* ordered InSe₀.₅S₀.₅, 2D slab: GGA-PBE in-plane ⟨Y_2D⟩ 48.80 N/m, hole effective mass m_h* harmonically averaged over directions 4.498 m_0
* ordered W₀.₂₅Mo₀.₇₅S₁.₇₅Te₀.₂₅ [P3m1, No. 156], +2% biaxial strain parallel to (0001): MACE-MPA-0+D3(BJ) (machine-learned potential) strain energy per atom 13.21 meV atom⁻¹, avg. in-plane stress (+ = tension) 5.445 GPa
* HfGeO₄ (hafnium germanate) [Cmmm, No. 65], uniaxial strain ε = -0.75% along [010]: GGA-PBE V/N 11.2 Å3/atom [lab value: unstrained HfGeO4 (I41/a): volume = 10.34 Å³/atom (diffraction)]
* Sn2Si3C4Ge [P3m1]: LAK (remark: doubtful: it includes the strain energy of another functional's geometry) ΔH_f 0.25 eV atom⁻¹
* ordered HgZnAsBr₀.₅Cl₀.₅ [P3m1, No. 156]: GGA-PBEsol V/N 26.3 Å3/atom
* β-silicon nitride: GLLB-SC computed smallest direct gap 7.341 eV [lab value: Si3N4 (cubic spinel, Fd-3m): band gap = 4.8 eV (powder, soft X-ray absorption and emission spectroscopy)]
* LaYGa₂O₆ [P4/mmm, No. 123], under 9 GPa pressure: GGA-PBE computed smallest direct gap 3.622 eV
* Ni₄TiSiO₈ [F-43m, No. 216]: mBJ electron band mass 4.61 m_0
* WAg [Pmma, No. 51]: r²SCAN ΔH_f 0.73 eV atom⁻¹
* AsAlNSb [P3m1, No. 156]: GGA-PBEsol (remark: doubtful: the cell is unstable against strain in DFT) elastic modulus C11 -351.1 GPa, elastic modulus C12 500.7 GPa, elastic modulus C13 49.05 GPa, elastic modulus C33 116.8 GPa, elastic modulus C44 10.12 GPa
* WCrS₆ [P4/mmm, No. 123]: GGA-PBE mean density of states in a window of roughly ±0.2 eV centred on E_F 0.935 states/eV per atom, spin polarization P close to the Fermi level 38.66 %, maximum local spin moment 1.794 Bohr magnetons
* rock-salt ScS [Fm-3m], +4.5% biaxial strain in the (111) plane: PET-OMat-S (machine-learned potential) lowest ω_opt(Γ) (< 0 if imaginary) 277.5 1/cm
* Pb2SSe [R-3m], +1.5% biaxial strain in the (0001) plane: GGA-PBEsol ε_⊥ (normal to the (0001) plane) -1.638 %
* ScTaO₄ (scandium tantalate) [I-4m2, No. 119], uniaxial strain ε = +3% along [100]: GLLB-SC computed smallest direct gap 5.366 eV
* HfTiO4 [P-4m2]: optB88-vdW (remark: without LO-TO splitting) top zone-centre optical mode 690 1/cm
* ZnTe₂O₅ [Pbcn, No. 60]: GGA-PBEsol ΔH_f -1.16 eV atom⁻¹
* ordered AlSe₀.₇₅S₀.₂₅ [P3m1, No. 156]: LDA lowest ω_opt(Γ) (< 0 if imaginary) 21.52 1/cm
* ZrTaPtZn [P4mm, No. 99]: GGA-PBEsol cell length a 3.418 Å, lattice constant c 5.817 Å, mass per unit volume 13.01 g cm⁻³, average nearest-neighbour interatomic distance 2.781 Å
* C15 NaAu₂, (001) plane strained biaxially by -1.5%, remaining dimensions unchanged: GGA-PBEsol lowest ω_opt(Γ) (< 0 if imaginary) 51.80 1/cm
* TiZr₂MoB₈ [Pmmm, No. 47]: GGA-PBEsol ΔH_f -0.91 eV atom⁻¹
* VWN2 [Amm2], +3% uniaxial strain along [001], other dimensions held: GGA-PBEsol computed electronic band gap 0.00 eV
* Zn₃Hg₃S₃TeSe₂ [P31m, No. 157]: PET-OMAD-S (machine-learned potential) elastic modulus C44 16.08 GPa, Hill-averaged Poisson ratio 0.349, longitudinal wave speed c_L in a polycrystal 3.541 km s⁻¹, polycrystalline transverse sound velocity 1.703 km s⁻¹, elastic-constant Debye temperature T_D 195.9 K
* Ni (nickel): GGA-PBEsol V/N 10.4 Å3/atom [lab value: volume = 10.94 Å³/atom (293 K, diffraction)]
* KLaHf₂O₆ [Pmm2, No. 25]: GGA-PBEsol mass per unit volume 7.652 g cm⁻³, average nearest-neighbour interatomic distance 2.176 Å, cell length a 4.069 Å, unit cell dimension b 8.231 Å, lattice constant c 4.088 Å, mean Hf-site bond distance (CN = 6) 2.060 Å